formula & space group & system & observed & theory & remark & V/N [A^3/atom] \\
\hline
tetragonal MgGeO2 & P4/nmm & - & - & rev-vdW-DF2 & - & 13.5 \\
Rh3Cu3In2 & R-3m & - & - & DFT (PBE) & - & 15.2 \\
tetragonal Ruddlesden-Popper Sr3Hf2O7 & I4/mmm & -1% uniaxial strain along [110] & - & SevenNet-l3i5 (machine-learned potential) & - & 14.9 \\
ZnI2O6 & P21 & +1.5% biaxial strain in the (001) plane & - & PET-MAD-S 1.6 (machine-learned potential) & - & 14.9 \\
calcium-ferrite-type CaCo2O4 & - & -1% uniaxial strain along [100] & - & DFT (PBEsol) & - & 9.1 \\
cubic ScRh3C & Pm-3m & - & - & SevenNet-l3i5 (machine-learned potential) & - & 13.8 \\
orthorhombic Na2MgSe2 & Ibam & -1.2% uniaxial strain along [001] & - & DFT-LDA & - & 23.9 \\
C14 Laves phase TiFe2 & P63/mmc & +2% biaxial strain in the (11-20) plane & unstrained TiFe2 (P63/mmc): volume = 13.00 Å³/atom (diffraction) & DFT (PBEsol) & - & 12.1 \\
demicheleite-(Cl) (bismuth sulfide chloride) & Pnma & - & volume = 25.79 Å³/atom (diffraction) & PBE+D3(BJ) & - & 25.2 \\
orthorhombic ordered Ba0.8Sr0.2ZrO3 & Cmmm & +2.25% biaxial strain in the (001) plane & - & PET-MAD-S 1.6 (machine-learned potential) & - & 15.2 \\
cubic Ni2AgSn & Fm-3m & - & - & MACE-MPA-0 (machine-learned potential) & - & 14.7 \\
cubic MgTiAgTl & F-43m & - & - & DFT (PBEsol) & - & 19.0 \\
hexagonal Pd2Si (palladium silicide) & P63/mmc & - & Pd2Si (P-62m): volume = 13.94 Å³/atom (diffraction) & DFT (PBEsol) & - & 13.9 \\
osbornite (titanium mononitride) & - & +1.6% uniaxial strain along [001] & unstrained TiN (Fm-3m): volume = 9.51 Å³/atom (diffraction) & DFT (PBEsol) & - & 9.4 \\
orthorhombic VRuO4 & Cmmm & -2.4% uniaxial strain along [001] & - & CHGNet 0.3.0 (machine-learned potential) & doubtful: it relaxed to a cell whose proportions differ from the given one's by over 8% & 10.6 \\
rhombohedral SnPbSeTe & R3m & - & - & rVV10 & - & 32.1 \\
monoclinic Cu2As2O7 (copper(II) pyroarsenate) & C2 & - & Cu2As2O7 (C2/c): volume = 12.40 Å³/atom (293 K, diffraction) & SevenNet-l3i5 (machine-learned potential) & not the ground state & 13.2 \\
trigonal NbSi4C3Ge2 & P3m1 & at 9 GPa & - & SevenNet-l3i5 (machine-learned potential) & - & 13.2 \\
InGaSTe & Fmmm & - & - & PET-OMat-S (machine-learned potential) & - & 28.3 \\
monoclinic LiCoF4 & P21/c & -3% uniaxial strain along [100] & unstrained LiCoF4 (P21/c): volume = 10.65 Å³/atom (diffraction) & AM05 & not the ground state & 10.9 \\
hexagonal B6N5P & P-62m & - & - & rev-vdW-DF2 & - & 10.1 \\
4H-strontium manganite & - & - & volume = 11.64 Å³/atom (diffraction) & CHGNet 0.3.0 (machine-learned potential) & not the ground state & 12.3 \\
BaPbHf2O6 & Pmm2 & - & - & PBE+U & - & 14.8 \\
Ba2ZrNbO6 & P4/mmm & - & - & MACE-MPA-0 (machine-learned potential) & - & 14.9 \\